When antifluorite Li2Te (at a pressure of 3 GPa) is calculated with HSE06 hybrid DFT, the theoretical electronic band gap is 3.27 eV. We ran DFT (PBEsol) on zincblende InSb (at a pressure of 2 GPa) and found that its vL (polycrystal) is 3.670 km/s, its shear sound speed (polycrystalline) is 1.875 km/s and its elastic-constant Debye temperature TD is 194.5 K. When InSb (F-43m) at ambient pressure is measured, the longitudinal speed of sound is 3.8 km/s, the transverse speed of sound is 1.91 km/s (293 K) and the Debye temperature is 206 K (calorimetric). When TiAgCuAl (space group P4mm) is calculated with EAM (force field), the lowest zone-center optical phonon frequency (negative if imaginary) is 106.5 cm^-1. We ran GFN1-xTB (tight binding) on zincblende InP (ε_[111] = -1%, uniaxial) and found that its cell volume per atom is 26.5 Å3/atom. Experimentally, unstrained InP (F-43m) has a volume of 25.03 Å³/atom (diffraction). We ran PET-MAD-S 1.6 (machine-learned potential) on K2NiF4-type Ba2SnO4 (at a pressure of 4.5 GPa) and found that its cell volume per atom is 15.8 Å3/atom. Experiment gives Ba2SnO4 (I4/mmm) at ambient pressure a volume of 16.17 Å³/atom (diffraction). We ran PET-MAD-S 1.6 (machine-learned potential) on B2 MgAg (space group Pm-3m) (biaxial ε∥ = +3%, (001) plane) and found that its lowest zone-center optical phonon frequency (negative if imaginary) is 191.2 cm^-1. When zincblende CuCl (space group F-43m) is calculated with DFT (PBE), the harmonic mean of the directional hole effective masses is 0.798 m0. Experimentally, CuCl (F-43m) has a hole mass of 2 m_e. We ran SevenNet-0 (machine-learned potential) on monteponite (CdO) (biaxial ε∥ = -1.5%, (111) plane) and found that its cell volume per atom is 13.5 Å3/atom. Experimentally, unstrained CdO (Fm-3m) has a volume of 12.94 Å³/atom (diffraction). We ran DFT (PBEsol) on Be2C (space group Fm-3m) (+0.8% biaxial strain in the (001) plane) and found that its vL (polycrystal) is 14.31 km/s, its shear sound speed (polycrystalline) is 9.677 km/s and its elastic-constant Debye temperature TD is 1661 K. When B1 CaSe (at a pressure of 2 GPa) is calculated with MS2, the harmonic mean of the directional hole effective masses is 0.431 m0. When Ca3NSb (space group Pm-3m) (ε_[001] = +3.6%, uniaxial) is calculated with PW91, the theoretical smallest valence-to-conduction band gap at the same k-point is 0.279 eV. We ran DFT-LDA on BN (space group P-6m2) and found that its cell volume per atom is 8.4 Å3/atom. Experimentally, BN (F-43m) has a volume of 5.91 Å³/atom (diffraction). When Hf2Au (space group I4/mmm) is calculated with r2SCAN meta-GGA (remark: doubtful: it includes the strain energy of another functional's geometry), the enthalpy of formation is -0.46 eV per atom. We ran GW (G₀W₀@PBEsol) on zincblende Si0.5Ge0.5 (biaxial ε∥ = -0.5%, (001) plane) and found that its theoretical electronic band gap is 0.93 eV. When Si0.5Ge0.5 (alloy, amorphous) is measured, the optical gap is 1.45 eV (film, hydrogenated a-Si,Ge:H, about 50 at.% Ge, glow discharge, Tauc plot). We ran DFT (PBE) on hexagonal ReB2 (at a pressure of 4 GPa) and found that its electronic density of states near the Fermi level (within about 0.2 eV) is 0.213 states/eV per atom. When Li3Sb (space group Fm-3m) (+5.4% [001]/[110] shear strain) is calculated with DFT (PBEsol), the harmonic mean of the directional hole effective masses is 0.280 m0, the E(ε) − E(0) is 7.878 meV/atom and the shear component of the stress tensor is 2.724 GPa.